* ordered PbS<sub>0.5</sub>Se<sub>0.5</sub> (Cm), neutral H interstitial defect, 36-atom cell, μ<sub>i</sub> = μ<sub>i</sub>(pure element): r²SCAN+SOC (remark: doubtful: it includes the strain energy of another functional's geometry) ΔE<sub>f</sub> 0.88 eV
* CdClI (P2<sub>1</sub>/m): PET-OMAD-S+D3(BJ) (machine-learned potential) V/N 28.6 Å³/atom
* CsPO<sub>2</sub>H<sub>2</sub> (Pnma), substitutional N impurity at the P site, 1 of 8 replaced: r²SCAN+rVV10 substitution energy 5.11 eV
* V5S8 (C2/m): PBEsol unit cell dimension a 11.11 Å, b 6.515 Å, c lattice constant 7.739 Å [measured: b = 6.65 Å (powder X-ray diffraction, on the paper's own axes)]
* Pt<sub>2</sub>NiGa (P4/mmm), substitutional Al impurity at the Ga site, 1 of 8 replaced: PBEsol+DMFT largest lasting magnetic moment of any d shell in the paramagnetic regime 0.326 μ_B, largest instantaneous d-shell magnetic moment 1.043 μ_B
* BiAsSe<sub>2</sub>Te (C2/m): rev-vdW-DF2 hole effective mass (harmonic mean over directions) 0.230 m_0
* Ti<sub>4</sub>Fe<sub>5</sub>Al (P4/mmm), (110) surface plane, 4.1 Å thin film: PBEsol (remark: doubtful) work function φ 4.33 eV
* Sc4BBr3Cl2 (C2/m), (010) surface, 7.2 Å film: PBEsol computed E<sub>g</sub> 0.00 eV
* Ge7S3Se4 (Cm): HISS computed maximum gap around the Fermi energy 0.563 eV, computed energy separation between the highest filled and lowest empty states 0.563 eV
* Ba<sub>2</sub>AuInO<sub>4</sub> (P4/mmm), substitutional Tl impurity at the In site, 1 of 4 replaced: HSE06 computed maximum gap around the Fermi energy 2.256 eV, computed energy separation between the highest filled and lowest empty states 2.256 eV
* fcc copper: optPBE-vdW density of states N(E) averaged over approximately E<sub>F</sub> ± 0.4 eV 0.304 states/eV per atom
* CdZnSSe (R3m), neutral S vacancy (site 3 of 4), 48 atoms per supercell: PBEsol computed maximum gap around the Fermi energy 0.585 eV, computed energy separation between the highest filled and lowest empty states 0.585 eV [measured: Cd0.5Zn0.5S0.5Se0.5 (wurtzite, P63mc): band gap = 2.43 eV (film, 300 K, optical transmission)]
* Hf<sub>5</sub>Zn<sub>2</sub>Al (Fmmm): HSE06 density of states N(E) averaged over approximately E<sub>F</sub> ± 0.4 eV 0.657 states/eV per atom
* ReMoAu<sub>10</sub> (Imm2): PBEsol magnetic moment per atom 0.12 Bohr magnetons per atom
* YbAg<sub>2</sub>Si<sub>2</sub> (I4/mmm): r2SCAN (remark: doubtful) unit cell dimension a 4.172 Å, c lattice constant 10.64 Å
* BaYAgS<sub>2</sub>Se (Cmcm), substitutional As impurity at the Se site, 1 of 6 replaced: PBEsol (remark: doubtful) substitution energy 2.05 eV
* Hf<sub>2</sub>Nb<sub>2</sub>Ti<sub>3</sub>C<sub>7</sub> (R-3m): PBEsol density of states N(E) averaged over approximately E<sub>F</sub> ± 0.4 eV 0.225 states/eV per atom
* ScBiSb<sub>2</sub>Se<sub>6</sub>, sheet: r2SCAN (remark: doubtful) ionization potential (IP) 5.53 eV
* YCu6Ge2 (P4/mmm), neutral B interstitial, 36-atom cell: r²SCAN+rVV10 density of states N(E) averaged over approximately E<sub>F</sub> ± 0.4 eV 0.308 states/eV per atom
* Cd2HgO3 (R-3m): PBEsol ΔH<sub>f</sub> -0.84 eV atom⁻¹
* SrCaAg (I4mm), (100) surface plane, 3.8 Å thin film: PBEsol (remark: doubtful: the cells may differ in a second way, such as a distortion that only some of them made, so their differences needn't come from the stated change) density of states N(E) averaged over approximately E<sub>F</sub> ± 0.2 eV 0.426 states/eV per atom
* Sc<sub>5</sub>As<sub>4</sub>Se (I4/m), (110) surface plane, 18.1 Å thin film: PET-OMat-S (machine-learned potential) E<sub>surf</sub> 1.08 J m-2
* BaPdCl<sub>4</sub> (Pbcn), (010) surface plane, 12.4 Å thin film: PBEsol computed lowest direct bandgap 1.452 eV
* Pd<sub>2</sub>AuCu<sub>2</sub> (C2/m), (001) surface plane, 4.3 Å thin film: r²SCAN+SOC work function φ 4.65 eV
* Sc<sub>3</sub>VIr<sub>12</sub> (Im-3m): PBEsol ΔH<sub>f</sub> -0.57 eV atom⁻¹
* Hf4FeGa (P4/mcc), (101) surface, 8.3 Å film: PBEsol density of states N(E) averaged over approximately E<sub>F</sub> ± 0.2 eV 1.192 states/eV per atom
* Ti5Ru4Ga (P4/mmm), neutral Ru vacancy (site 2 of 2), 40-atom cell: r2SCAN mean outward displacement of first-shell atoms from the defect site -0.074 Å, displacement d<sub>max</sub> of the most displaced host atom 0.077 Å
* TaNbCN (P3m1): r2SCAN ΔH<sub>f</sub> -0.86 eV atom⁻¹
* Nb<sub>3</sub>Si<sub>2</sub> (P4/mbm), substitutional Ir impurity at the Nb site (6-fold site), Ir doping level: 8.33%: r2SCAN unit cell dimension a 6.771 Å, c lattice constant 3.439 Å, avg. dopant–NN distance (6 neighbors) 2.529 Å, lattice volume change on a per-atom basis -0.743 %
* SnPtO<sub>4</sub> (I4<sub>1</sub>md), substitutional F impurity at the O site (next to 1 Pt and 2 Sn), 1 of 16 replaced: HISS computed maximum gap around the Fermi energy 2.666 eV, computed energy separation between the highest filled and lowest empty states 2.666 eV, total magnetic moment per cell 1 μ_B, largest on-site spin moment 0.607 μ_B
* Cd<sub>3</sub>O<sub>2</sub>S (Cc), (010) surface plane, 5.7 Å thin film: PBEsol ionization potential (IP) 5.97 eV
* TaS<sub>2</sub>H (R3m), sheet, 1L: rev-vdW-DF2 ΔH<sub>f</sub> -0.94 eV atom⁻¹